Computed values

PET-OMAD-S (machine-learned potential) predicts that TiMoN2 [P-6m2] has a heat of formation of -1.18 eV atom⁻¹.

MACE-MPA-0+D3(BJ) (machine-learned potential) predicts that GaAl2InZn2O8 [Cm, monoclinic] has a bulk elastic modulus of 179 GPa.

r2SCAN+rVV10 gives SnAlNb6 [Pm-3, cubic] (remark: doubtful: the cell and its end members may not have kept one structure) a ΔH_mix relative to Nb3Al (Pm-3n) and Nb3Sn (Pm-3n) of 6.289 meV/atom.

SevenNet-l3i5+D3(BJ) (machine-learned potential) predicts that CdCs2Se2O6 [R-3m, rhombohedral] has a heat of formation of -1.34 eV atom⁻¹.

DFT-PBE gives the NiPtCo (11-20) surface [P3m1, trigonal] (6.6 Å film) a DOS near EF (about ±0.2 eV) of 1.189 states/eV per atom, an electron spin polarization in an energy window around EF of -62.05 % and a largest local magnetic moment (spin contribution) of 2.023 Bohr magnetons.

DFT-PBE predicts that SnSb2Te4 [C2/m, monoclinic] (remark: doubtful: the cells may differ in a second way, such as a distortion that only some of them made, so their differences needn't come from the stated change) has a DOS near EF (about ±0.4 eV) of 0.412 states/eV per atom.

DFT-PBE predicts that the VTa2C3 (010) surface [Immm, orthorhombic] (8.7 Å film) (remark: doubtful) has a DOS near EF (about ±0.2 eV) of 0.383 states/eV per atom.

MACE-MPA-0 (machine-learned potential) predicts that AlCuCo [I4mm, tetragonal] has a lowest optical-branch frequency at the BZ center (negative for an imaginary mode) of 178.0 cm-1.

PW91 gives neutral H at an interstitial site (H_i) in Mg2PbS3O12 [P63/m, hexagonal] (36-atom cell, from the pure elements) (remark: doubtful: it includes the strain energy of another functional's geometry) a formation enthalpy of 2.32 eV.

In experiments on Sn4Pd (Ccce), the formation enthalpy is -135 kJ/mol. SCAN gives Sn4Pd [Ccce, orthorhombic] (remark: doubtful: it includes the strain energy of another functional's geometry) a heat of formation of -0.20 eV atom⁻¹.

DFT-PBEsol gives the Zn5S2Se2Te (010) surface [Imm2, orthorhombic] (4.0 Å film) a surface energy per unit area of 0.34 J/m2.

DFT-PBEsol gives neutral F at an interstitial site (F_i) in ZnMgO2 [P-6m2, hexagonal] (32-atom cell) a maximum host-atom displacement of 0.154 angstrom.